DFT results

| Compound | Space group | Case | Theory | Remark | Result | experiment |
|---|---|---|---|---|---|---|
| PNO | P3_2 | silicon atom occupying a phosphorus lattice site, 1-in-18 replacement | hybrid DFT (HSE06) | - | calculated largest spacing between adjacent energy levels near the Fermi level 5.488 eV; calculated energy gap between occupied and unoccupied states 1.532 eV; net spin magnetisation per cell 1 μB; largest atomic spin magnetic moment 0.435 μB | - |
| SnMgSi2O7 | C2 | germanium atom occupying a silicon lattice site, 1-in-6 replacement | hybrid DFT (HSE06) | - | calculated largest spacing between adjacent energy levels near the Fermi level 5.265 eV; calculated energy gap between occupied and unoccupied states 5.265 eV | - |
| HgLi2Br4 | P-42m | antimony atom occupying a mercury lattice site, 1-in-4 replacement | DFT (r2SCAN) | - | calculated largest spacing between adjacent energy levels near the Fermi level 2.224 eV; calculated energy gap between occupied and unoccupied states 0.000 eV | - |
| AlYGeO5 | Pbam | - | Hartree-Fock | - | calculated largest spacing between adjacent energy levels near the Fermi level 14.80 eV; calculated energy gap between occupied and unoccupied states 14.80 eV | - |
| AgBC4N4 | P-43m | sodium atom occupying a silver lattice site, 1-in-4 replacement | DFT-PBEsol | - | calculated largest spacing between adjacent energy levels near the Fermi level 4.179 eV; calculated energy gap between occupied and unoccupied states 4.179 eV | - |
| Ta2O5 | Cmmm | bismuth atom occupying a tantalum lattice site, dopant: Bi, 8.33% | DFT-PBEsol | - | calculated largest spacing between adjacent energy levels near the Fermi level 1.602 eV; calculated energy gap between occupied and unoccupied states 1.602 eV | Ta2O5 (phase not stated): band gap 4.0 eV (n-type) |
| Al2GaN3 | P4/nmm | - | PBE0 | - | calculated largest spacing between adjacent energy levels near the Fermi level 4.582 eV; calculated energy gap between occupied and unoccupied states 4.582 eV | Al2GaN3 (alloy, P63mc): band gap 4.87 eV (film, optical transmittance and reflectance) |
| VPbO3Cl | Pnma | neutral lead self-interstitial, 48-atom supercell | hybrid DFT (HSE06) | doubtful | calculated largest spacing between adjacent energy levels near the Fermi level 2.361 eV | undoped VPbO3Cl (Pnma): band gap 2.25 eV (powder, diffuse reflectance) |
| In2AsSb | I-42d | P substituting for As, 1 in 8 | hybrid DFT (HSE06) | - | calculated largest spacing between adjacent energy levels near the Fermi level 0.283 eV; calculated energy gap between occupied and unoccupied states 0.283 eV | InAs0.50Sb0.50 (alloy, zinc blende, F-43m): band gap 0.11 eV (film, 5 K, magneto-infrared transmission) |
| AlIn3Zn2O8 | R-3m | - | DD-RSH-CAM | - | calculated largest spacing between adjacent energy levels near the Fermi level 4.732 eV; calculated energy gap between occupied and unoccupied states 4.732 eV | - |
| NaNbS6 | Cc | neutral He interstitial, 32-atom cell | DD-RSH-CAM | - | calculated largest spacing between adjacent energy levels near the Fermi level 3.119 eV; calculated energy gap between occupied and unoccupied states 3.119 eV | - |
| clinopyroxene MgGeO3 | C2/c | - | mBJ | - | calculated largest spacing between adjacent energy levels near the Fermi level 4.749 eV; calculated energy gap between occupied and unoccupied states 4.749 eV | MgGeO3 (Pbca): optical gap 5.68 eV (polycrystal, 295 K, diffuse reflectance) |
| Cd2Zn4S3Se3 | Pm | - | HISS | - | calculated largest spacing between adjacent energy levels near the Fermi level 2.609 eV; calculated energy gap between occupied and unoccupied states 2.609 eV | - |
| HfSnSi2O7 | C2 | boron atom occupying a silicon lattice site, dopant: B, 25% | DFT (r2SCAN) | - | calculated largest spacing between adjacent energy levels near the Fermi level 2.395 eV; calculated energy gap between occupied and unoccupied states 0.000 eV | - |
| BeP2 | C2/c | Au substituting for P (site 4 of 5), 1 in 32 | DD-RSH-CAM | - | calculated largest spacing between adjacent energy levels near the Fermi level 1.321 eV; calculated energy gap between occupied and unoccupied states 1.321 eV | - |
| SnSrS3 | Cmcm | tellurium atom occupying a sulfur lattice site (5-fold site), 1-in-18 replacement | CAM-B3LYP | - | calculated largest spacing between adjacent energy levels near the Fermi level 3.323 eV; calculated energy gap between occupied and unoccupied states 3.323 eV | - |
| FeRbSe2 | C2/c | - | r2SCAN0 | - | calculated largest spacing between adjacent energy levels near the Fermi level 3.162 eV; calculated energy gap between occupied and unoccupied states 3.162 eV; largest atomic spin magnetic moment 3.829 μB | ordered moment 2.66 μB (powder, for Fe, neutron diffraction) |
| CaScCuSe3 | Cmcm | - | DFT (r2SCAN) | - | calculated largest spacing between adjacent energy levels near the Fermi level 0.925 eV; calculated energy gap between occupied and unoccupied states 0.925 eV | - |
| Ge3Si3N8 | P-6 | Bi substituting for Si, 1 in 6 | DFT-PBEsol | doubtful: the k-mesh, or the interpolation on it, may be too coarse | calculated largest spacing between adjacent energy levels near the Fermi level 0.686 eV | - |
| trirutile Bi2MgO6 | - | niobium atom occupying a bismuth lattice site, 1-in-8 replacement | hybrid DFT (HSE06) | - | calculated largest spacing between adjacent energy levels near the Fermi level 1.386 eV; calculated energy gap between occupied and unoccupied states 1.386 eV | undoped Bi2MgO6 (trirutile, P42/mnm): band gap 1.66 eV (powder, UV-Vis diffuse reflectance) |
| glaserite-type Mo2NaCs3O8 | - | - | Hartree-Fock | - | calculated largest spacing between adjacent energy levels near the Fermi level 14.33 eV; calculated energy gap between occupied and unoccupied states 14.33 eV | - |
| W3MoS2Se6 | Cm | - | r2SCAN+D3(BJ)-ATM | - | calculated largest spacing between adjacent energy levels near the Fermi level 1.134 eV; calculated energy gap between occupied and unoccupied states 1.134 eV | - |
| cubic La2O3 | Ia-3 | - | hybrid DFT (HSE06) | - | calculated largest spacing between adjacent energy levels near the Fermi level 4.991 eV; calculated energy gap between occupied and unoccupied states 4.991 eV | La2O3 (C-form, Ia-3): optical gap 5.6 eV (film, onset of strong absorption, UV absorption edge) |
| AlGa4PSb4 | Imm2 | neutral vacant gallium site (site 1 of 4), 30-atom supercell | DFT (r2SCAN) | - | calculated largest spacing between adjacent energy levels near the Fermi level 0.392 eV; calculated energy gap between occupied and unoccupied states 0.000 eV | - |